Calculations on Sn3Pd2Ni2 (space group Amm2) (in the unit cell of Ni2Cu2Sn3) with DFT-r2SCAN yield a bulk elastic modulus of 140 GPa.
Calculations on GaCaNO (space group Pca21) with MACE-MPA-0 (machine-learned potential) yield a bulk elastic modulus of 101 GPa.
Calculations on InNi2Gd2 (space group P4/mbm) with DFT-PBEsol yield a bulk elastic modulus of 88 GPa.
With rev-vdW-DF2, we obtain for TeBiCl (space group P3m1) a bulk elastic modulus of 23 GPa. Experiment gives TeBiCl (hexagonal layered low-pressure phase, P63mc) a bulk modulus of 29 GPa (high-pressure powder XRD).
With DFT-HSE06, we obtain for WTa3 (space group Immm) a bulk elastic modulus of 229 GPa.
Calculations on IrBa2O4 (space group P2/m) with DFT-PBEsol yield a bulk elastic modulus of 80 GPa.
Calculations on Sn3NbS7Se (space group R3m) with MACE-MPA-0 (machine-learned potential) yield a bulk elastic modulus of 38 GPa.
With PET-OMat-S (machine-learned potential), we obtain for GaMgSbS (space group R3m) a bulk elastic modulus of 46 GPa.
Calculations on HgCd2Se3 (space group P3m1) with PET-OMAD-S (machine-learned potential) yield a bulk elastic modulus of 51 GPa.
With DFT-PBEsol, we obtain for Ga2BAs2Sb (space group P3m1) a bulk elastic modulus of 75 GPa.
With MACE-MPA-0+D3(BJ) (machine-learned potential), we obtain for C3H5AuClN (space group P21/m) (remark: doubtful: it relaxed to a cell whose proportions differ from the given one's by over 8%) a bulk elastic modulus of 15 GPa.
With DFT-r2SCAN, we obtain for Ru4Mn2SiGe (space group P4/mmm) (in the unit cell of Mn2Co4SiGe) a bulk elastic modulus of 487 GPa.
Calculations on FeAlGe (space group I4mm) with DFT-r2SCAN yield a bulk elastic modulus of 154 GPa.
Calculations on Ga3InPNSb2 (space group Pmm2) with PET-OMAD-S (machine-learned potential) yield a bulk elastic modulus of 70 GPa.
Calculations on Zn2HgMgTe4 (space group R3m) with MACE-MPA-0+D3(BJ) (machine-learned potential) yield a bulk elastic modulus of 46 GPa.
Calculations on GaHg2LiSe4 (space group I-4) with WC yield a bulk elastic modulus of 46 GPa.
With MACE-MPA-0 (machine-learned potential), we obtain for FeSbO4 (space group I41md) a bulk elastic modulus of 148 GPa.
Calculations on Ga2CuAgTe3Se (space group Pc) with PET-MAD-S 1.6+D3(BJ) (machine-learned potential) yield a bulk elastic modulus of 51 GPa.
With DFT-r2SCAN, we obtain for HfAgCuAl (space group F-43m) a bulk elastic modulus of 140 GPa.
Calculations on Ag8Ni (space group I4/mmm) with EAM (force field) yield a bulk elastic modulus of 112 GPa.
Calculations on TiTaBa2O6 (space group P4/mmm) with DFT-PBEsol yield a bulk elastic modulus of 183 GPa.
With EAM (force field), we obtain for Co7W (space group Fm-3m) a bulk elastic modulus of 177 GPa.
Calculations on NbWSe4 (space group Pm) with rVV10 yield a bulk elastic modulus of 49 GPa.
With DFT-r2SCAN, we obtain for CuRhSc2 (space group Fm-3m) a bulk elastic modulus of 121 GPa.
Calculations on Hf5MoNi4 (space group P4/mmm) with DFT-r2SCAN yield a bulk elastic modulus of 159 GPa.
Calculations on LiGeBiTe3 (space group P3m1) with DFT-r2SCAN yield a bulk elastic modulus of 32 GPa.
With DFT-PBEsol, we obtain for Bi2Ti2MgHf (space group I4mm) a bulk elastic modulus of 78 GPa.
With MACE-MPA-0 (machine-learned potential), we obtain for CaMg (space group Pm-3m) a bulk elastic modulus of 24 GPa.
With PET-OMAD-S (machine-learned potential), we obtain for Ag2MgSiTe4 (space group I-42m) a bulk elastic modulus of 44 GPa.
With MACE-MPA-0+D3(BJ) (machine-learned potential), we obtain for TaBiCa2O6 (space group C2/m) a bulk elastic modulus of 139 GPa.
With Stillinger-Weber (force field), we obtain for ZnHg3STeSe2 (space group Amm2) a bulk elastic modulus of 58 GPa.
Calculations on 211 MAX phase AlNb2C with SevenNet-0 (machine-learned potential) yield a bulk elastic modulus of 158 GPa. Experimentally, it has a bulk modulus of 208 GPa (powder, synchrotron X-ray diffraction in diamond-anvil cell).